Computed values

cubic CaLu2O4 in Fd-3m by DFT-HSE06 → bulk modulus 127 GPa
cubic Co4NbPt in F-43m by DFT (LDA) → elastic constant C44 119.5 GPa, largest spin moment on one atom 0.922 μB, magnetocrystalline anisotropy (positive for an easy axis) 0.000 meV/atom, magnetocrystalline anisotropy per volume (positive for an easy axis) 0.000 MJ/m³, orbital moment of the most magnetic element 0.039 μB, Poisson's ratio (Hill average) 0.308
cubic GaNb15 in Pm-3m by DFT-r2SCAN → density of states within about 0.4 eV of the Fermi level 1.101 states/eV per atom
tetragonal Cu2HgS4Sn in I-42m, pressurized to 2 GPa by DFT-HSE06 → computed smallest direct gap 0.787 eV, median energy of the optical transitions 4.728 eV [experiment: Cu2HgS4Sn (I-42m) at ambient pressure: band gap 0.83 eV (powder, UV/Vis/NIR diffuse reflectance)]
cubic O6Sr2TaZr in Fm-3m by HSEsol+SOC → density of states within about 0.2 eV of the Fermi level 0.168 states/eV per atom
rhombohedral Ba2IKO6 in R-3 by SevenNet-l3i5 (machine-learned potential) → volume 17.0 Å³ per atom
orthorhombic AgAuCs2S2 in Ama2 by DFT-r2SCAN (remark: doubtful: it includes the strain energy of another functional's geometry) → energy relative to the P-6m2 order with 0% unlike pairs 2.637 meV/atom
tetragonal F5K in I41/amd by PET-MAD-S 1.6 (machine-learned potential) (remark: doubtful: it relaxed to a cell whose proportions differ from the given one's by over 8%) → lowest optical phonon at the zone centre (negative if imaginary) -318.1 cm⁻¹